DFT results

- y-yttrium pyrosilicate: HSE computed direct band gap 7.18 eV, computed band gap in the presence of spin-orbit coupling 7.07 eV
- Mg2SbN3 (space group C2/m): HSE computed direct band gap 3.71 eV, density 5.54 g/cm³, energy above the lowest-energy combination of other phases 46 meV/atom
- orthorhombic ZnSnN2 (space group Pna21): HSE computed direct band gap 1.34 eV
- Cu<sub>2</sub>ZnSiTe<sub>2</sub>Se<sub>2</sub> (space group C2): HSE computed direct band gap 1.57 eV, computed band gap in the presence of spin-orbit coupling 1.43 eV, density 5.43 g/cm³, energy above the lowest-energy combination of other phases 19 meV/atom
- Zn<sub>4</sub>TeSe<sub>3</sub> (space group R3m): HSE computed direct band gap 1.42 eV, computed band gap in the presence of spin-orbit coupling 1.12 eV, density 5.29 g/cm³, energy above the lowest-energy combination of other phases 22 meV/atom
- GaAl<sub>3</sub>P<sub>4</sub> (space group P-43m): HSE computed direct band gap 2.31 eV
- neodymium gallium borate (space group R32): HSE (remark: 4f levels left out) computed direct band gap 6.80 eV, computed band gap in the presence of spin-orbit coupling 6.61 eV
- MgNb<sub>4</sub>O<sub>10</sub> (space group P1): HSE computed direct band gap 1.32 eV
- PbZrO<sub>4</sub> (space group I4<sub>1</sub>/a): HSE computed direct band gap 2.97 eV
- ErCuO<sub>2</sub> (space group R-3m): r2SCANh (remark: 4f levels left out) computed direct band gap 3.74 eV, computed band gap in the presence of spin-orbit coupling 3.66 eV
- monoclinic Gd<sub>2</sub>MoO<sub>6</sub>: r2SCAN+U+rVV10 computed direct band gap 2.43 eV, computed band gap in the presence of spin-orbit coupling 2.42 eV; vs measured: band gap 3.28 eV (powder, absorption edge from reflection spectrum)
- phosphorus sesquisulfide (space group Pnma): HSE computed direct band gap 3.07 eV
- half-Heusler TiPtSn: HSE computed direct band gap 2.20 eV
- double perovskite strontium magnesium tungstate (space group I4/m): HSE computed direct band gap 4.50 eV; vs measured: optical gap 3.6 eV (at room temperature, from the onset of optical absorption)
- Ca<sub>2</sub>Al<sub>2</sub>S<sub>5</sub> (space group P-3m1): HSE computed direct band gap 2.64 eV
- MnGe<sub>2</sub>O<sub>6</sub> (space group P4<sub>2</sub>/mnm): r2SCAN+U computed direct band gap 1.51 eV
- CsLiCrO4 (space group F-43m): HSE computed direct band gap 4.45 eV
- Cu<sub>3</sub>VSe<sub>2</sub>S<sub>2</sub> (space group Cmm2): HSE computed direct band gap 2.16 eV, computed band gap in the presence of spin-orbit coupling 1.77 eV
- terbium(III) selenide (space group Pnma): HSE (remark: 4f levels left out) computed direct band gap 0.96 eV, computed band gap in the presence of spin-orbit coupling 0.89 eV
- europium thioaluminate (space group Fddd): HSE computed direct band gap 2.94 eV
- Ag5Hg4P8Cl5 (space group C2/m): HSE computed direct band gap 2.22 eV
- pyroxene-type BiGaO<sub>3</sub>: HSE06+D3 computed direct band gap 3.18 eV, density 8.03 g/cm³, energy above the lowest-energy combination of other phases 13 meV/atom
- MgZn<sub>4</sub>O<sub>5</sub> (space group P3m1): HSE computed direct band gap 2.73 eV; vs measured: Zn0.8Mg0.2O (alloy, Fm-3m): smallest direct gap 4.73 eV (film, abstract says band gap)
- rock salt barium monoxide (space group Fm-3m): PBE0 computed direct band gap 4.03 eV, density 6.02 g/cm³, energy above the lowest-energy combination of other phases -509 meV/atom; vs measured: smallest direct gap 3.98 eV (NaCl type, single crystal, 2 K, direct gap at X point), density 5.992 g/cm³ (cubic, single crystal, 298 K)
- perovskite CaZrS3 (space group Pnma): HSE computed direct band gap 2.02 eV
- BiSbTe<sub>3</sub> (space group R-3m): rev-vdW-DF2 computed direct band gap 0.12 eV
- Tm3B5O12 (space group Pmna): r²SCAN (remark: 4f levels left out) computed direct band gap 6.06 eV
- K<sub>4</sub>MgI<sub>6</sub> (space group Im-3m): HSE computed direct band gap 4.63 eV, computed band gap in the presence of spin-orbit coupling 4.25 eV
- Sr<sub>2</sub>Hf<sub>3</sub>O<sub>8</sub> (space group C2/m): PBE0 computed direct band gap 6.90 eV, computed band gap in the presence of spin-orbit coupling 6.70 eV, density 7.05 g/cm³, energy above the lowest-energy combination of other phases 48 meV/atom
- Mg<sub>2</sub>V<sub>4</sub>O<sub>9</sub> (space group C2/c): HSE computed direct band gap 1.79 eV, density 4.42 g/cm³, energy above the lowest-energy combination of other phases 74 meV/atom
- RbCaAs (space group P6<sub>3</sub>/mmc): HSE computed direct band gap 1.56 eV
- Sr2MnTaO6 (space group C2/m): r2SCAN+U computed direct band gap 1.08 eV